Computed values

Calculations on a neutral Zr vacancy in trigonal zirconium ruthenium phosphide (ZrRuP) (space group P31m, no. 157) (27-atom supercell, elemental reference states) with MACE-MPA-0 (machine-learned potential) yield a ΔEf of 3.01 eV.
With DFT (r2SCAN), we obtain for orthorhombic TaHf₂Ge₆ (space group C222, no. 21) a V/N of 17.0 Å3/atom.
With DFT (LDA), we obtain for a S atom occupying an O lattice site (site 2 of 2) in orthorhombic chromium(IV) oxide (CrO₂) (space group Pnma, no. 62) (12.5% S-doped) (remark: doubtful: the k-mesh, or the interpolation on it, may be too coarse) a total spin moment per cell of 8.178 μB.
Calculations on a neutral Mg-on-Ga antisite in rhombohedral AlGa₃Mg₂O₈ (space group R3m, no. 160) (supercell of 28 atoms) with hybrid DFT (HSE06) yield a theoretical largest Eg near the Fermi energy of 4.139 eV, a theoretical highest occupied to lowest unoccupied eigenvalue gap of 0.593 eV, a total spin moment per cell of 1 μB and a maximum site-projected spin moment of 0.396 μB.
With DFT (r2SCAN), we obtain for a neutral Ir vacancy (site 1 of 3) in cubic Ir₇Fe (space group Fm-3m, no. 225) (supercell of 32 atoms) a near-Fermi-level density of states (DOS, window half-width ≈ 0.4 eV) of 0.863 states/eV per atom, a spin polarisation near the Fermi level of 1.94 % and a maximum site-projected spin moment of 3.357 μB.
Calculations on an In atom occupying a Ga lattice site in rhombohedral GaNi₂GeO₆ (space group R3, no. 146) (1 out of 4) with DFT (r2SCAN) yield a ΔE_sub of 0.93 eV.
With DFT (r2SCAN), we obtain for tetragonal CoZrBC (100) (space group P4/nmm, no. 129) (10.1 Å slab) a theoretical E_gap of 0.00 eV.
Calculations on NaScAsPO7 (space group P1) with hybrid DFT (HSE06) yield an average distance d_avg from P to the 4 nearest atoms of 1.538 Å.
Calculations on a (0001) slab of Rh₂Sc₃ (~11 Å thick) with hybrid DFT (HSE06) yield a theoretical E_gap of 0.00 eV.
With r2SCANh, we obtain for a N atom occupying a P lattice site in orthorhombic Na₂PSe₃ (space group Cmce, no. 64) (1 out of 4) a theoretical largest Eg near the Fermi energy of 1.844 eV and a theoretical highest occupied to lowest unoccupied eigenvalue gap of 1.844 eV.
With PET-MAD-S 1.6 (machine-learned potential), we obtain for trigonal AlGa₄InAs₅N (space group P3, no. 143) a V/N of 21.2 Å3/atom.
With optPBE-vdW, we obtain for a (010) slab of strontium metatantalate (SrTa₂O₆) (ca. 8 Å thick, in the ordered crystal's own setting) a theoretical E_gap of 3.68 eV.
With r2SCAN+SOC, we obtain for tetragonal InAu₅Ca₄ (110) (space group P4/mmm, no. 123) (5.0 Å slab) (remark: doubtful) a near-Fermi-level density of states (DOS, window half-width ≈ 0.2 eV) of 0.527 states/eV per atom.
Experimentally, Sb2SeTe2 (alloy, R-3m) has a band gap of 0.24 eV (300 K, infrared transmission). Calculations on Sb2SeTe2 (space group P-1) with MS1 (remark: doubtful: the gap is so narrow that the bands may be crossed or inverted) yield a theoretical E_gap of 0.13 eV.
With DFT-PBEsol, we obtain for the (100) surface of BaPtSi3 (space group I4mm) (11.0 Å film) a work function φ of 3.65 eV.
With DFT (r2SCAN), we obtain for an Al atom occupying a Mg lattice site (next to 3 Se and 1 Te) in trigonal Cd₄Mg₂Se₅Te (space group P3m1, no. 156) (1 out of 8) an a-axis length of 4.357 Å, a c-axis length of 21.24 Å, an average of the 4 shortest interatomic distances from the doping site of 2.539 Å and a ΔV_atom/V_atom of 0.104 %.
Calculations on InGa3Al3N7 (space group R3m) with hybrid DFT (HSE06) yield a theoretical largest Eg near the Fermi energy of 2.268 eV and a theoretical highest occupied to lowest unoccupied eigenvalue gap of 2.268 eV.
With DFT (r2SCAN), we obtain for a neutral Ta vacancy in rhombohedral TiTa₃Mg₄N₈ (space group R-3m, no. 166) (32-atom supercell, elemental reference states) a ΔEf of 4.31 eV.
Calculations on Nb5Bi (space group Cmmm) with PET-MAD-S 1.6 (machine-learned potential) yield a lowest optical phonon frequency at Γ (imaginary shown as negative) of 67.61 cm^-1.
With hybrid DFT (HSE06), we obtain for ZrPtPd4 (space group F-43m) a V/N of 16.1 Å3/atom.
Calculations on the (110) surface of MgYPt2 (space group Fm-3m) (7.0 Å film) with DFT-PBEsol (remark: doubtful) yield a work function φ of 3.76 eV.
Calculations on rhombohedral BiAu₃Mg₄ (space group R-3m, no. 166) with MACE-MPA-0 (machine-learned potential) yield a G_VRH of 15.63 GPa, a Young's modulus (Voigt–Reuss–Hill average) of 42.93 GPa, a C11 of 102.7 GPa, a C12 of 49.17 GPa, a C13 of 37.85 GPa and a C33 of 67.11 GPa.
Calculations on rhombohedral InLi₂RbCl₆ (space group R-3, no. 148) with DFT-PBEsol yield an electron band mass of 0.77 m₀.
With DFT (r2SCAN), we obtain for a neutral Ca-on-Sr antisite in tetragonal IrLaCa₂Sr (space group P4/mmm, no. 123) (supercell of 30 atoms) an average displacement of first-nearest-neighbor atoms away from the defect site of -0.043 Å and a maximum atomic displacement in the host lattice of 0.050 Å.